Calculated properties

[EAM (force field)] CsCl-type iron monoaluminide: volume = 13.5 A^3/atom [observed: volume = 12.32 Å³/atom (diffraction)]
[HSE06 hybrid DFT] rock-salt magnesium telluride, uniaxial [001] strain of -0.5%: volume = 25.9 A^3/atom [observed: unstrained MgTe (P63mc): volume = 32.42 Å³/atom (diffraction)]
[r2SCAN meta-GGA] La4AsS3 in R-3m: volume = 26.5 A^3/atom
[rVV10] trimethylamine borane in R3m: volume = 7.6 A^3/atom [observed: volume = 8.25 Å³/atom (150 K, diffraction)]
[GGA-PBEsol] ZnHf3O in Cmcm: volume = 15.9 A^3/atom
[r2SCAN meta-GGA] Rb2Cd2AsBi in P4mm: volume = 32.9 A^3/atom
[rev-vdW-DF2] CuNCO in P2_1/m (remark: doubtful: it relaxed to a cell whose proportions differ from the given one's by over 8%): volume = 13.7 A^3/atom
[r2SCAN meta-GGA] CaB2O3F2 in P31m: volume = 9.2 A^3/atom
[PET-OMat-S (machine-learned potential)] Pd5MnAs in P4/mmm, (001) in-plane biaxial strain of -2% (remark: not the ground state): volume = 15.6 A^3/atom
[r2SCAN meta-GGA] Ta8Nb3 in C2/m, at 4.5 GPa: volume = 17.7 A^3/atom
[PET-OMat-S+D3(BJ) (machine-learned potential)] CZTS in Pmn2_1: volume = 19.5 A^3/atom [observed: Cu2ZnSnS4 (I-4): volume = 20.02 Å³/atom (293 K, diffraction)]
[r2SCAN+rVV10] V2TeSe6 in C2/m: volume = 23.4 A^3/atom
[r2SCAN meta-GGA] Al10Pt2WMoNb2 in Fmm2, under 7.5 GPa pressure: volume = 14.6 A^3/atom
[vdW-DF3-opt2] MgTlSbBr6 in P312: volume = 33.9 A^3/atom
[GGA-PBEsol] L12 Pt3Fe in Pm-3m, under 7.5 GPa pressure (remark: not the ground state): volume = 14.0 A^3/atom [observed: Pt3Fe (Pm-3m) at ambient pressure: volume = 14.42 Å³/atom (diffraction)]
[HSE06 hybrid DFT] Rb2TeO2F4 in I4/m, uniaxial [100] strain of -1.5%: volume = 19.9 A^3/atom